r²SCAN+rVV10 predicts that SnZnGe2O6 (space group R3) has a median optical transition energy of 8.412 eV.
hybrid DFT (HSE06) predicts that PbZnOTe (space group P63mc) has a theoretical E_gap of 1.88 eV.
DFT (PBEsol) gives Cu2GeTe3 (space group Imm2) (at 2 GPa) a Θ_D (elastic) of 219.5 K.
DFT (PBEsol) predicts that Mo2Fe3Ni4 (space group C2/m) has a theoretical E_gap of 0.00 eV.
PET-MAD-S 1.6+D3(BJ) (machine-learned potential) gives C2Cl4N3P (space group Cmcm) (at 4 GPa) a wavenumber of the lowest-lying optical phonon at the Brillouin zone centre (negative if imaginary) of 44.18 cm^-1.
MACE-MPA-0+D3(BJ) (machine-learned potential) gives rock-salt yttrium(III) nitride (+0.8% biaxial strain parallel to (110)) an energy difference ΔE with respect to the unstrained lattice of 2.153 meV atom⁻¹ and an average of the two in-plane principal stresses (tension taken as positive) of 2.933 GPa.
hybrid DFT (HSE06) predicts that Nb2W7 (space group P-3m1) has a theoretical E_gap of 0.00 eV.
hybrid DFT (HSE06) predicts that Sc4FeZn3 (space group P4/mmm) has a heat of formation of -0.22 eV per atom.
DFT (r2SCAN) predicts that TiCrP (space group P-62m) (+0.8% biaxial strain parallel to (0001)) has a cell length a of 6.429 Å, a c of 3.207 Å, a theoretical density of 5.678 g/cm³, an average nearest-neighbor distance ⟨d_NN⟩ of 2.403 Å, a d_min(Cr–first shell) of 2.290 Å and a largest Cr–ligand distance in the first coordination shell of 2.832 Å. In experiments on unstrained TiCrP (P-62m), a = 6.4, c = 3.29 Å (diffraction).
WC predicts that ReCoSi (space group P-62m) has a DOS near E_F (about ±0.2 eV) of 0.854 states/eV per atom.
DFT (r2SCAN) gives BaLuAgS2Te (space group Cmcm) (remark: doubtful) a direction-averaged hole mass m_h (harmonic mean) of 0.476 m0.
DFT (PBEsol) gives Co4Ni4N (space group I4/mmm) (+2.4% uniaxial strain along [001]) a DOS near E_F (about ±0.2 eV) of 1.380 states/eV per atom, a near-E_F spin polarization of -60.29 %, a maximum local spin moment of 1.254 μB, an energy difference ΔE with respect to the unstrained lattice of 4.417 meV atom⁻¹ and a tension-positive uniaxial stress of 6.066 GPa.
PBEsol+DMFT predicts that niobium monoboride (NbB) (space group Pnma) has a max. long-lived d moment (PM state) of 0.023 μB, a largest instantaneous d-electron local moment of 1.681 μB and a quasiparticle mass enhancement 1/Z of 1.069.
rev-vdW-DF2 predicts that AuC6F5 (space group Cmcm) has a heat of formation of -0.63 eV per atom.
WC predicts that ordered Ta0.25Nb0.75As (space group Cm) (in the unit cell of TaNb3P4) has a theoretical E_gap of 0.00 eV.
DFT (r2SCAN) predicts that Fe5Al (space group C2/m) (no spin) has a V/N of 10.5 A^3/atom.
DFT (r2SCAN) predicts that V3B2 (space group P4/mbm) ((001) in-plane biaxial strain of +1.6%, no out-of-plane cell relaxation) has a real refractive index (589 nm) of 3.614.
DFT (LDA) predicts that HgB2C8N8 (space group P-3m1) (at 0.5 gigapascals) (remark: doubtful) has a direction-averaged hole mass m_h (harmonic mean) of 5.146 m0.
PET-OMat-S (machine-learned potential) gives K2CdGeSe3S (space group P2) a heat of formation of -0.81 eV per atom.
DFT (r2SCAN) gives pseudobrookite-type Sc2TiO5 (+2.4% biaxial strain parallel to (001)) a theoretical E_gap of 3.53 eV.
SevenNet-0+D3(BJ) (machine-learned potential) predicts that GeBi2 (space group Pbam) has a V/N of 31.1 A^3/atom.
optPBE-vdW gives magnesium scandium selenide (MgSc2Se4) (space group I-4) a C13 of 21.18 GPa, a C33 of 33.43 GPa, a C44 of 13.28 GPa, a ν_H of 0.333, an aggregate compressional wave velocity V_P of 3.288 km s⁻¹ and a v_t (polycrystal) of 1.645 km s⁻¹.
DFT (PBEsol) predicts that Sc2SbSe (space group R-3m) has a heat of formation of -1.32 eV per atom.
DFT (r2SCAN) predicts that Ba2HfTaO6 (space group P4/mmm) (-2% biaxial strain in the (110) plane) has a lattice strain perpendicular to the (110) planes of 1.329 %.
MACE-MPA-0 (machine-learned potential) gives BaCoO2H (space group P4/mmm) a C11 of 121.9 GPa, a C12 of 136.8 GPa, a C13 of 81.30 GPa, a C33 of 146.9 GPa and a C44 of 77.54 GPa.
SG4 predicts that VMo3 (space group Fm-3m) has a heat of formation of -0.10 eV per atom.
PET-OMat-S (machine-learned potential) gives RbSiTe2 (space group I4/mcm) (remark: without LO-TO splitting) a highest phonon wavenumber at q = 0 (without LO–TO splitting) of 317 cm^-1.
DFT (PBEsol) gives Ba8Sn3GeP8 (space group P1) a heat of formation of -0.85 eV per atom.
DFT (r2SCAN) predicts that Fe3PtPdNi7 (space group Pmmm) (remark: doubtful: it includes the strain energy of another functional's geometry) has a heat of formation of -0.11 eV per atom.
DFT (PBEsol) gives Mo2Rh3Co3 (space group Amm2) a magnetic moment of 0.19 μB/atom.
rev-vdW-DF2 predicts that Li4NI (space group P4/nmm) has a theoretical density of 2.170 g/cm³, an average nearest-neighbor distance ⟨d_NN⟩ of 1.979 Å, a cell length a of 8.105 Å and a mean first-shell distance ⟨R⟩ for the Li site of 1.817 Å.
optB88-vdW gives r-boron nitride (space group R3m) (at 6 gigapascals) a theoretical lowest direct bandgap of 4.828 eV. Measurements on BN (hexagonal (layered), P63/mmc) find a smallest direct gap of 6.42 eV (film, 300 K, photocurrent excitation spectroscopy).